First-principles data

With DFT-PBEsol, we obtain for MgFe2O4 (Imma) a DOS within ~0.4 eV of EF of 0.243 states/eV per atom, a spin polarization near EF of 3.75 %, a modulus of rigidity (Hill average) of 70.12 GPa, a polycrystalline Young's modulus (Hill) of 184.2 GPa, a largest on-site spin moment of 3.359 Bohr magnetons and a Poisson's ratio (Voigt–Reuss–Hill average) of 0.313. In the lab, MgFe2O4 (alloy, Fd-3m) shows a shear modulus of 80.1 GPa (ultrasonics at 300 MPa). In the lab, MgFe2O4 (spinel, Fd-3m) shows an ordered moment of 2.48 μB (for Fe, Fe3+ on octahedral B site, 14 mol% Mg on A sites, neutron diffraction).

With optB88-vdW, we obtain for BaSrPCl (R3m, no. 160) (remark: doubtful) a harmonic mean of the directional hole effective masses of 0.857 m₀.

Calculations on CaS2C2O6F6 (R-3, no. 148) (biaxial ε∥ = -2.4%, (0001) plane) with PET-OMat-S+D3(BJ) (machine-learned potential) yield a total energy per atom referenced to zero strain of 0.595 meV/atom and a mean in-plane stress (negative in compression) of -0.347 GPa.

Calculations on MnSO4 (manganese sulfate) (Cmcm, no. 63) (biaxial ε∥ = -1.2%, (001) plane) with SCAN yield a calculated Eg of 2.66 eV.

With PET-OMAD-S (machine-learned potential), we obtain for Rb3KCd2Pb2 (Pm) an atomic volume of 40.6 Å^3/atom.

Calculations on PbZn2SnTe4 (Pmmm) with DFT (r2SCAN) yield a ρ of 6.981 g/cm3, an average nearest-neighbor distance ⟨dNN⟩ of 3.044 angstrom, a unit-cell parameter a of 4.320 angstrom, a b lattice parameter of 6.119 angstrom, a c-axis length of 8.701 angstrom and a mean bond length between the Te site and its 6 nearest neighbours of 3.064 angstrom.

With PET-OMAD-S+D3(BJ) (machine-learned potential), we obtain for NaHSe (P4mm) a formation enthalpy of -0.49 eV/atom. When NaHSe (II, R-3m) is measured, the formation enthalpy is -27.8 kcal/mol.

With rVV10, we obtain for C7H8N4Te (P21, no. 4) (remark: doubtful: the cell isn't fully relaxed) a formation enthalpy of -0.01 eV/atom.

Calculations on Mo2RhNi (Pmmn, no. 59) (biaxial ε∥ = +2.25%, (001) plane) with DFT (r2SCAN) yield a longest Rh bond length in the first coordination shell of 2.792 angstrom and an ε⊥ (normal to the (001) plane) of -1.729 %.

Calculations on ZrTa3Si2 (Fmm2, no. 42) with SCAN (remark: doubtful: it includes the strain energy of another functional's geometry) yield a formation enthalpy of -0.56 eV/atom.

With DFT (r2SCAN), we obtain for Lu3TiSn2N2 (P3m1, no. 156) a bulk modulus B of 118 GPa.

With BLYP, we obtain for ZnInPSe (R3m, no. 160) a bulk modulus B of 46 GPa.

Calculations on NiAgSn2 (P21/m) (-1.5% uniaxial strain along [010]) with HSE12 yield a calculated Eg of 0.00 eV.

Calculations on Na2AgBi3ZrS8 (C2/m, no. 12) with hybrid DFT (HSE06) yield a formation enthalpy of -0.83 eV/atom.

With DFT (LDA), we obtain for VSnO2 (R-3m) a formation enthalpy of -1.98 eV/atom.

Calculations on ordered TlGaS1.5Se0.5 (R3m, no. 160) with N12-SX yield a calculated minimum vertical band gap of 0.883 eV.